First-principles data

GeSi₂O₆ (space group C2, #5) by GGA-PBEsol -> shortest distance from Ge to its first shell of neighbours 1.739 Å, longest distance from Ge to its first shell of neighbours 1.742 Å
marcasite FeTe₂, under uniaxial strain of -3% in the [010] direction, other dimensions fixed by r²SCAN -> calculated band gap 0.41 eV; vs lab value: unstrained FeTe2 (marcasite, Pnnm): band gap = 0.92 eV (polycrystal, thermal gap, from data above 600 K)
MgPbS₂ (space group R3m, #160) by LDA -> volume 26.9 Å³/atom
wurtzite BP (space group P6₃mc, #186) by PW91 -> shear modulus (Hill average) 156.4 GPa, Young's modulus (Hill average) 352.8 GPa, elastic constant C11 389.6 GPa, elastic constant C12 57.54 GPa, elastic constant C13 23.22 GPa; vs lab value: BP (F-43m): shear modulus = 136 GPa, Young's modulus = 324 GPa
Co3Pd (space group Imm2), -3% uniaxial strain along [100] by GGA-PBEsol -> longest distance from Pd to its first shell of neighbours 2.569 Å, mean transverse strain 0.871 %
LiBPbO₄ (space group I-4, #82) by GGA-PBE (remark: without LO-TO splitting) -> top optical phonon 877 cm-1
NaO (space group Immm, #71), (010) biaxial strain, ε = -1.2% by GGA-PBE -> calculated smallest direct gap 2.096 eV
Cr₂Nb₂CN (space group P4mm, #99), uniaxial [100] strain of -3% by r²SCAN -> density of states within about 0.2 eV of the Fermi level 0.372 states/eV per atom, energy relative to the unstrained cell 15.18 meV/atom, uniaxial stress, positive in tension -14.88 GPa
t-ZrO₂ by GGA-PBE -> volume 11.4 Å³/atom; vs lab value: volume = 11.16 Å³/atom (diffraction)
VReSe4 (space group P-6m2), at 1.5 GPa by LDA -> calculated band gap 0.00 eV
ordered Sn₀.₂₅Si₀.₂₅Ge₀.₅ (space group R3m, #160), uniaxial [0001] strain of -0.8% by GGA-PBE -> volume 25.7 Å³/atom
BiFeSrBaO₆ (space group F-43m, #216), uniaxial [110] strain of +0.5% by PET-OMat-S (machine-learned potential) (remark: not the ground state; doubtful) -> volume 14.4 Å³/atom
ordered BaHf₀.₅Zr₀.₅O₃ (space group P4/mmm, #123), under uniaxial strain of -1.5% in the [110] direction, other dimensions fixed by SevenNet-0 (machine-learned potential) -> energy relative to the unstrained cell 3.034 meV/atom, uniaxial stress, positive in tension -4.347 GPa
HfTiN2Cl2 (space group Pmm2) by SevenNet-0+D3(BJ) (machine-learned potential) -> energy of formation -1.82 eV/atom
Sn2BiNbO6, sheet by HSE -> calculated smallest direct gap 3.852 eV
Al₂In₆N₇As (space group Cm, #8) by PBE+D4 -> calculated band gap 0.00 eV
tetragonal FeTe (space group P4/nmm, #129) by r2SCAN+rVV10 (remark: doubtful) -> volume 22.3 Å³/atom; vs lab value: FeTe (P63/mmc): volume = 17.67 Å³/atom (diffraction)
Fe₄N (space group Pm-3m, #221), uniaxial [001] strain of -0.5% by GGA-PBEsol (remark: doubtful) -> net moment 1.57 μB/atom; vs lab value: unstrained Fe4N (γ' perovskite-type, Pm-3m): saturation moment per atom = 1.74 μB (powder, 80 K, saturation magnetization)
Pb3Ge2 (space group R-3m) by LDA -> volume 25.0 Å³/atom
SnReTe₄ (space group P3m1, #156) by rev-vdW-DF2 -> calculated band gap 0.00 eV
HgGeS₂, 2D slab, at the lattice parameters of HgGeSe₂ by LDA (remark: doubtful) -> ionization energy 5.93 eV
WTi2VS8 (space group Cmm2) by GFN1-xTB (tight binding) (remark: doubtful: it relaxed to a cell whose proportions differ from the given one's by over 8%) -> density of states within about 0.4 eV of the Fermi level 1.359 states/eV per atom
ZrCl₃ (space group P6₃/mcm, #193), (11-20)-plane biaxial strain: +2%, cell clamped out of plane by PBE+D3(BJ) (remark: doubtful) -> density of states within about 0.2 eV of the Fermi level 0.408 states/eV per atom
GeTiO₄ (space group P312, #149), at the lattice parameters of GeSiO₄ by r²SCAN -> calculated band gap 4.63 eV